Computed values

1. C₆H₁₂N₂Te₄Sn (C2/c, no. 15): rVV10 crystal density 3.305 g/cm^3, mean nearest-neighbour distance 1.377 Å, cell parameter a 10.30 Å, cell parameter along the b axis 11.40 Å, lattice parameter c 13.37 Å, lattice parameter β (conventional cell) 108.5 degrees
2. NaBaTiBiO6 (F-43m), -1% biaxial strain in the (001) plane: DFT-HSE06 crystal density 6.595 g/cm^3, mean nearest-neighbour distance 2.132 Å, shortest Ba–X distance (X in the first shell) 2.823 Å, longest Ba–neighbour distance in the first coordination sphere 2.846 Å, strain along the (001) plane normal 0.595 %
3. TiNb₄ (C2/m, no. 12), uniaxial strain ε = +1.6% along [100]: DFT-HSE06 computed electronic band gap 0.00 eV
4. YBO₃ (yttrium orthoborate) (R3̄c, no. 167): SevenNet-l3i5 (machine-learned potential) C44 54.60 GPa, ν_VRH 0.326, longitudinal acoustic velocity (polycrystalline average) 7.190 km/s, transverse acoustic velocity v_T in polycrystalline form 3.652 km/s, Debye temperature derived from elastic moduli 529.2 K
5. Cu₃SbSe₄ (Pc, no. 7): DFT-HSE06 computed electronic band gap 0.00 eV [measured: Cu3SbSe4 (I-42m): band gap 0.3 eV (direct, approximate)]
6. Li₃TaNb₂Co₃Al₃ (P1, no. 1): SevenNet-0 (machine-learned potential) ΔH_f -0.17 eV atom⁻¹
7. B₃AlNAs₃ (P3m1, no. 156): v2-sregTM computed electronic band gap 0.00 eV
8. Mo₃CAs (Cmcm, no. 63): r²SCAN+SOC atomic volume 13.6 Å^3/atom
9. Sn₃ZnS₄ (R3̄m, no. 166): DFT-r2SCAN ΔH_f -0.43 eV atom⁻¹
10. HfRu₂Cu (P4/mmm, no. 123): DFT-PBEsol electronic density of states near the Fermi level (within about 0.2 eV) 1.131 states/eV per atom, mean carrier speed at the Fermi energy 3.377 10⁵ m/s, modulus of rigidity (Hill average) 93.25 GPa, E_Hill 246.0 GPa, C11 317.8 GPa, C12 166.7 GPa
11. CdClI (P2/m, no. 10): rev-vdW-DF2 ΔH_f -1.04 eV atom⁻¹
12. MnPtNi₄ (Cmmm, no. 65): DFT-r2SCAN cell parameter a 3.638 Å, cell parameter along the b axis 10.75 Å, lattice parameter c 3.653 Å, crystal density 11.27 g/cm^3, mean nearest-neighbour distance 2.491 Å
13. Ag₂C₂N₂TeSe (P3m1, no. 156): MACE-MPA-0 (machine-learned potential) ΔH_f 0.27 eV atom⁻¹
14. YP (yttrium(III) phosphide) (Cmcm, no. 63): DFT (LDA) electronic density of states near the Fermi level (within about 0.2 eV) 0.125 states/eV per atom
15. Mn₂CrGeS₆ (R3, no. 146): DFT-PBEsol net magnetization 0.60 μB/atom
16. PbZnTe2 (R3m), +2% biaxial strain in the (0001) plane, other dimensions held: rVV10 computed electronic band gap 0.55 eV
17. Ca₂VInAl₂S₈ (P4̄2m, no. 111): PBEsol+DMFT maximum long-time d-shell magnetic moment in the paramagnetic phase 2.042 Bohr magnetons, largest instantaneous d-electron local moment 2.311 Bohr magnetons
18. La₄CuO₇ (C2/m, no. 12), uniaxial strain ε = -0.8% along [100]: DFT-PBEsol atomic volume 14.7 Å^3/atom
19. Nb₂Co₈NiTa (P3m1, no. 156): SevenNet-0 (machine-learned potential) modulus of rigidity (Hill average) 46.28 GPa, E_Hill 129.6 GPa, C11 297.4 GPa, C12 186.8 GPa, C13 171.3 GPa, C33 297.2 GPa
20. Ag2MnTeO6 (R3): DFT-r2SCAN cell parameter a 5.115 Å, lattice parameter c 16.81 Å, crystal density 6.462 g/cm^3, mean nearest-neighbour distance 2.005 Å
21. ZrRuSi (P-62m): DFT-r2SCAN ΔH_f -1.00 eV atom⁻¹
22. AgHg₅Cu (I4mm, no. 107): DFT-HSE06 electronic density of states near the Fermi level (within about 0.2 eV) 0.264 states/eV per atom
23. YbFCl (P4/nmm, no. 129), 12 GPa: Hartree-Fock (remark: 4f levels left out) computed electronic band gap 14.43 eV
24. C₃H₆NSb (C2/c, no. 15), 1 GPa: HSE06+D3(BJ) atomic volume 10.7 Å^3/atom [measured: C3H6NSb (C2/c) at ambient pressure: volume 12.48 Å³/atom (173 K, diffraction)]